{"formula": "In4Au2Cu2AgPd3", "sg": "P3m1", "xc": "r2SCAN", "average volume per atom [Å3/atom]": 17.0}
{"formula": "Sn2Cd6S4TeSe3", "sg": "Fmm2", "xc": "PBEsol", "average volume per atom [Å3/atom]": 22.5}
{"formula": "Pd2InGa", "sg": "P4/mmm", "xc": "PET-MAD-S 1.6 (machine-learned potential)", "average volume per atom [Å3/atom]": 16.0}
{"formula": "GaHf6Sb2", "sg": "P-62m", "xc": "MACE-MPA-0 (machine-learned potential)", "average volume per atom [Å3/atom]": 21.0}
{"formula": "AlGaRu2Ta2", "sg": "Amm2", "xc": "SevenNet-l3i5 (machine-learned potential)", "average volume per atom [Å3/atom]": 15.2}
{"formula": "CdZr", "sg": "P4/nmm", "xc": "PET-OMAD-S (machine-learned potential)", "average volume per atom [Å3/atom]": 21.0}
{"formula": "rock-salt lead telluride", "sg": "Fm-3m", "xc": "MS2", "average volume per atom [Å3/atom]": 33.5, "experiment": "volume = 33.90 Å³/atom (diffraction)"}
{"formula": "Co3Si3Ge", "sg": "Cm", "xc": "PBEsol", "average volume per atom [Å3/atom]": 12.6}
{"formula": "wurtzite AlAs", "sg": "P63mc", "xc": "LDA", "average volume per atom [Å3/atom]": 22.4, "experiment": "AlAs (F-43m): volume = 22.67 Å³/atom (diffraction)"}
{"formula": "NiLu", "sg": "Pnma", "xc": "r2SCAN+rVV10", "average volume per atom [Å3/atom]": 18.1}
{"formula": "K2LiRhH6", "sg": "Fm-3m", "xc": "PET-OMAD-S (machine-learned potential)", "average volume per atom [Å3/atom]": 11.8}
{"formula": "SnCa3", "sg": "P6_3/mmc", "xc": "SevenNet-l3i5 (machine-learned potential)", "average volume per atom [Å3/atom]": 31.7}